At the rev-vdW-DF2 level, ordered GeSe0.75Te0.25 [Pm] (-1.2% biaxial strain parallel to (001)) (remark: doubtful: the gap is so narrow that the bands may be inverted) shows an effective mass of electrons of 0.25 m₀. In experiments on unstrained Si (4H, P63/mmc), the optical gap is 1.2 eV (single crystal). According to HSE06@PBE, hexagonal diamond silicon (-1.5% biaxial strain parallel to (0001)) has a calculated VBM–CBM gap of 1.0 eV. According to PET-MAD-S 1.6 (machine-learned potential), AgCu2Sn [Amm2] (+1.5% (100) biaxial strain, out-of-plane dimension fixed) has a strain energy of 4.362 meV/atom and an average in-plane stress (tensile positive) of 2.875 GPa. According to HSEsol, BiNbC2 [P63mc] has a calculated VBM–CBM gap of 0.8 eV. When In0.5Al0.5P (alloy, F-43m) is measured, the smallest direct gap is 2.69 eV (film, 5 K). According to GW (G₀W₀@LDA), ordered In0.5Al0.5P [P3m1] has a calculated VBM–CBM gap of 2.1 eV. In the lab, In6Se7 (P21/m) shows a = 9.433 Å (on the paper's own axes). At the r²SCAN level, In6Se7 [P21/m] (-2% [100] uniaxial strain) shows a lattice constant a of 9.334 Å, a cell parameter along the b axis of 4.112 Å, a unit-cell edge length c of 18.04 Å, a calculated density of 6.059 g cm⁻³, a mean nearest-neighbour distance of 2.724 Å and a distance from selenium to the closest atom in its first coordination shell of 2.649 Å. Measurements on PbS (Fm-3m) find a volume of 26.15 Å³/atom (diffraction). According to rSCAN, galena (PbS) [Fm-3m] has an atomic volume of 26 Å³ per atom. According to DFT-LDA, Ga2O2Se [I4/mmm] has an atomic volume of 13 Å³ per atom.